Crystal, Symmetry, System, Theory, Remark, Maximum local spin moment [μB], measured
MnZnTi2O6, R3, -, r²SCAN, -, 4.237, -
rhombohedral Mn3GaN (manganese gallium nitride), #166, -, HSE03, -, 2.968, "Mn3GaN (cubic, Pm-3m): ordered moment 2.34 μB (for Mn, 4.2 K)"
ilmenite-type nickel titanium trioxide, -, -, LDA+U, -, 1.687, "ordered moment 2.3 μB (for Ni, neutron diffraction)"
tetragonal NiTa2O6 (nickel tantalate), #136, -, r²SCAN, -, 1.669, "ordered moment 1.6 μB (for Ni, 1.5 K, neutron powder diffraction)"
orthorhombic CoAuK2O4(010) surface, #38, 8.8 Å thick film, GGA-PBEsol, -, 1.509, -
rhombohedral KOsF6 (potassium hexafluoroosmate(V)), #148, "(11-20) face, 3.8 Å thick film", r²SCAN, -, 2.286, -
rhombohedral Al4RhIr2Ti(11-20) surface, #166, 4.3 Å thick film, GGA-PBEsol, not the ground state, 0.000, -
rhombohedral Ni3PtFe4(11-20) surface, #160, 5.1 Å thick film, GGA-PBEsol, "doubtful: the cells may differ in a second way, such as a distortion that only some of them made, so their differences needn't come from the stated change", 3.003, -
cubic Pd3V, #221, -, WC, -, 1.283, -
monoclinic FeSrO2Cl(100) surface, #12, 9.5 Å thick film, r²SCAN, not the ground state, 3.919, -
BaOsTeO6, P312, -, r²SCAN, -, 1.556, -
tetragonal MnYbSb2, #129, -, GGA-PBEsol, 4f levels left out; 4f moments left out, 3.035, "MnYbSb2 (orthorhombic Pnma): ordered moment 3.17 μB (single crystal, for Mn, single-crystal neutron diffraction)"